GdCoSi in Pnma, #62
functional: DFT-r2SCAN
incompressibility: 94 GPa

AgPb4O4Cl in P4/n, #85
functional: r2SCAN+rVV10
incompressibility: 24 GPa

Lu4BiP3 in I4/mmm, #139
functional: r2SCAN+rVV10
incompressibility: 85 GPa

Li4Ti3Nb2V3O16 in Cm, #8
functional: DFT-r2SCAN
incompressibility: 139 GPa

CuAg5 in P4/mmm, #123
functional: DFT-r2SCAN
incompressibility: 110 GPa

CaMg3O4 in Cmmm, #65
functional: DFT-r2SCAN
incompressibility: 149 GPa

PtSnS in P2_13, #198
functional: DFT-r2SCAN
incompressibility: 124 GPa

Li2SiF6 in P321, #150
functional: r2SCAN+rVV10
incompressibility: 58 GPa

Ca2Zn15Ga2 in R-3m, #166
functional: DFT-r2SCAN
incompressibility: 79 GPa

MgIn2N2 in R-3m, #166
functional: r2SCAN+rVV10
incompressibility: 118 GPa

PrAuZn in Pnma, #62
functional: r2SCAN+rVV10
incompressibility: 85 GPa

Lu17Al6MoO36 in P1, #1
functional: DFT-r2SCAN
incompressibility: 178 GPa

Ta3SiN4 in Pm-3m, #221
functional: DFT-r2SCAN
incompressibility: 295 GPa

Nb3Mo3Al2 in R32, #155
functional: DFT-r2SCAN
incompressibility: 199 GPa

NbAs in I41md
functional: r2SCAN+rVV10
incompressibility: 176 GPa
experiment: bulk modulus = 180 GPa (tetragonal, high-pressure XRD)

RbPrTe4 in P4/nbm, #125
functional: DFT-r2SCAN
incompressibility: 26 GPa